Simulation summary

According to SevenNet-0 (machine-learned potential), tetragonal Cr2LaSi2C (P4/mmm, No. 123) (uniaxially strained by -0.5% along [001]) (remark: without LO-TO splitting) has a highest optical phonon frequency at Γ of 384 1/cm.
According to HSE06, monoclinic ordered NbAs0.25P0.75 (C2, No. 5) (-1.5% (001) biaxial strain) has an atomic volume of 15.7 Å^3/atom.
At the r2SCAN level, In2Te3 (R-3c) shows an average DOS within approximately ±0.2 eV of the Fermi level of 0.117 states/eV per atom.
According to HSE06, rhombohedral GaAg2NaCl6 (R3, No. 146) has an atomic volume of 23.4 Å^3/atom.
At the LDA level, tetragonal ordered Ga0.8Al0.2As (I-4, No. 82) shows a calculated Eg of 0.63 eV. In experiments on Ga0.8Al0.2As (alloy, F-43m), the band gap is 1.7 eV (film, host layers of quantum well solar cell).
According to Stillinger-Weber (force field), orthorhombic ZnHg3SeTe3 (Pmm2, No. 25) (+0.8% (001) biaxial strain) has a lowest q = 0 optical phonon frequency ν_opt (minus sign if imaginary) of 39.90 1/cm.
At the r2SCAN+D3(BJ) level, AlGa3GeSb2Te (Cm) shows a calculated Eg of 0.61 eV.
At the r2SCAN level, tetragonal sodium tetrafluoroaurate (NaAuF4) (I4/mcm, No. 140) shows an atomic volume of 13.7 Å^3/atom. When it is measured, the volume is 13.90 Å³/atom (diffraction).